RbCu₄S₃ [P4/mmm, no. 123] was studied in DFT-HSE06, where its computed bandgap energy equals 0.00 eV.

TiGeSi [Cmmm, no. 65] was studied in DFT-PBEsol, where its formation energy equals -0.39 eV/atom.

ZrIrSi [Pnma, no. 62] was studied in DFT-r2SCAN, where its N(E) within ~0.4 eV of E_F equals 0.501 states/eV per atom, its arithmetic mean of the Voigt and Reuss shear moduli equals 120.0 GPa, its isotropic Young's modulus in the Voigt–Reuss–Hill (VRH) scheme equals 303.9 GPa, its ν_H equals 0.266, its polycrystalline longitudinal sound velocity equals 5.921 km s⁻¹ and its shear sound speed (polycrystalline) equals 3.344 km s⁻¹.

HfZrZn [P63/mmc] was studied in DFT-PBEsol, where its N(E) within ~0.2 eV of E_F equals 1.260 states/eV per atom, its arithmetic mean of the Voigt and Reuss shear moduli equals 42.45 GPa, its isotropic Young's modulus in the Voigt–Reuss–Hill (VRH) scheme equals 113.0 GPa, its elastic stiffness constant C11 equals 168.7 GPa, its elastic stiffness constant C12 equals 109.9 GPa and its elastic stiffness constant C13 equals 66.48 GPa.

I8BrCl3 [P1] (-0.75% biaxial strain in the (100) plane) was studied in r2SCAN+D3(BJ), where its strain energy equals 0.221 meV per atom and its avg. in-plane stress (+ = tension) equals -0.119 GPa.

Within TASK, Cu₂InAlSe₄ [I4̄, no. 82] (+1.5% biaxial strain in the (001) plane) is found to have a computed smallest valence-to-conduction band gap at the same k-point of 1.162 eV.

HfO2 [P42/nmc] was studied in DFT-r2SCAN (remark: without LO-TO splitting), where its maximum zone-center phonon frequency (no LO-TO splitting) equals 676 cm-1. Experimentally, HfO2 (P21/c) has a highest zone-centre phonon of 773 cm⁻¹ (Raman scattering).

Cs₆B₂AsP₃ [P1, no. 1] was studied in MACE-MPA-0 (machine-learned potential), where its V/N equals 38.5 Å3/atom.

Within RPA@r2SCAN, TaCu₂ [I4/mmm, no. 139] is found to have a formation energy of 0.12 eV/atom.

Within DFT-HSE06, SnSe₂ (stannic selenide) [I4̄2d, no. 122] (-3% uniaxial strain along [110]) is found to have an a of 6.124 angstrom, a lattice parameter c of 10.54 angstrom, a crystallographic density D_x of 4.649 g/cm^3, an average nearest-neighbor distance of 2.541 angstrom, a shortest Se–X distance (X in the first shell) of 2.541 angstrom and a largest Se–ligand distance in the first coordination shell of 2.541 angstrom. Measurements on unstrained SnSe2 (trigonal, P-3m1) find a density of 6.01 g/cm³.

Within DFT-PBEsol, CuBS₂ [I4̄2d, no. 122] is found to have a V/N of 13.8 Å3/atom.

Nb₂S [P4/nmm, no. 129] (+2% uniaxial strain along [110]) was studied in HSEsol, where its computed bandgap energy equals 0.00 eV.

YHBr2 [P63/mmc] was studied in PET-OMAD-S+D3(BJ) (machine-learned potential), where its formation energy equals -1.82 eV/atom.

Within HISS, YInSbAsO8 [I-4m2] is found to have a computed bandgap energy of 4.49 eV.

Within DFT (LDA), MgRuPdIn [F4̄3m, no. 216] (-2.4% biaxial strain in the (111) plane) is found to have a N(E) within ~0.2 eV of E_F of 0.388 states/eV per atom, a Fermi velocity averaged over the Fermi surface of 5.841 10⁵ m/s, a strain energy of 19.20 meV per atom and an avg. in-plane stress (+ = tension) of -8.421 GPa.

Within HISS, CuBO₂ [I4̄2d, no. 122] is found to have a V/N of 8.0 Å3/atom.

NaRbBi₂S₄ [C2, no. 5] was studied in DFT-PBEsol, where its electron effective mass equals 0.47 m₀.

Sr₂Rh₃Al [R3̄m, no. 166] was studied in DFT-r2SCAN, where its formation energy equals -0.49 eV/atom.

trirutile-type MgBi₂O₆ (+3% uniaxial strain along [001]) was studied in DFT-PBEsol, where its strain energy equals 6.938 meV per atom and its axial stress under uniaxial loading (tensile positive) equals 5.691 GPa.

GeGa4STe6 [P-3m1] was studied in r2SCAN+rVV10, where its wavenumber of the lowest-lying optical phonon at the Brillouin zone centre (negative if imaginary) equals -202.7 cm-1.

Mg₃Pb₂HgS₆ [P3m1, no. 156] was studied in DFT-HSE06, where its V/N equals 27.0 Å3/atom.

Ag2GaBSeS3 [P1] was studied in DFT (LDA), where its electron effective mass equals 0.18 m₀.

InGa5Sb6 [R3] (-2% biaxial strain in the (0001) plane) was studied in DFT-PBEsol, where its wavenumber of the lowest-lying optical phonon at the Brillouin zone centre (negative if imaginary) equals 33.87 cm-1.

CaS₃ (calcium trisulfide) [Aea2, no. 41] was studied in DFT-r2SCAN, where its electron effective mass equals 0.75 m₀.